Calculated properties

At the optPBE-vdW level, RbInAsH (space group #156) shows a volume of 27.2 Å^3/atom.

According to SevenNet-l3i5 (machine-learned potential), CsKPtH2 (space group #160) has a volume of 30.3 Å^3/atom.

At the GGA-PBEsol level, Zr4TiIn (space group #123) shows a volume of 21.1 Å^3/atom.

According to LDA, CaGaH5 (space group P21) has a volume of 9.7 Å^3/atom.

At the SevenNet-l3i5 (machine-learned potential) level, LaSc2Cu (space group P4mm) shows a volume of 24.5 Å^3/atom.

According to LDA, La2ScSn2 (space group #71) has a volume of 28.8 Å^3/atom.

According to HSEsol+SOC, Sn2CGe (space group #156) has a volume of 21.2 Å^3/atom.

At the LDA level, CuGaCl4 (space group #82) (remark: doubtful: it relaxed to a cell whose proportions differ from the given one's by over 8%) shows a volume of 21.9 Å^3/atom. Experimentally, CuGaCl4 (P-42c) has a volume of 24.90 Å³/atom (288 K, diffraction).

According to MS0, SrCuSi (space group #109) has a volume of 22.3 Å^3/atom.

According to r²SCAN, BaMg2N2 (space group #164) has a volume of 15.7 Å^3/atom.

According to GGA-PBEsol, Zr2VB4 (space group #71) (ε_biax = +1.2% in the (001) plane) has a volume of 10.9 Å^3/atom.

At the PET-OMAD-S (machine-learned potential) level, VPtGa (space group F-43m) shows a volume of 16.5 Å^3/atom.

At the HSE03 level, rock-salt MgSe (space group #225) shows a volume of 20.4 Å^3/atom.

According to HISS+SOC, Nb3CuAu2Zn6 (space group #65) has a volume of 15.4 Å^3/atom.

At the r2SCAN+D4 level, Be2Zn3Se4Te (space group #160) (ε_biax = -2% in the (11-20) plane) shows a volume of 20.8 Å^3/atom.

At the optB88-vdW level, Ca3N2 (space group #164) shows a volume of 17.3 Å^3/atom.

At the vdW-DF-C09 level, TaPt5 (space group #12) shows a volume of 15.3 Å^3/atom.

According to PET-OMAD-S (machine-learned potential), K2Cd2STe2 (space group #12) has a volume of 32.5 Å^3/atom.

At the BEEF-vdW level, rock-salt CdO shows a volume of 13.9 Å^3/atom. Experiment gives it a volume of 12.95 Å³/atom (diffraction).

At the optB86b-vdW level, MgBi2Te4 (space group #166) shows a volume of 32.3 Å^3/atom.

According to SCAN, Mo2GaC (space group #187) has a volume of 12.9 Å^3/atom.

At the GGA-PBEsol level, Cd4MgZnSe5Te (space group #8) shows a volume of 27.8 Å^3/atom.

According to r2SCAN+D4, CdSiF6 (space group #225) has a volume of 14.8 Å^3/atom.

According to HSE06+D3(BJ), Sn3Pt2S8Se2 (space group #156) has a volume of 20.5 Å^3/atom.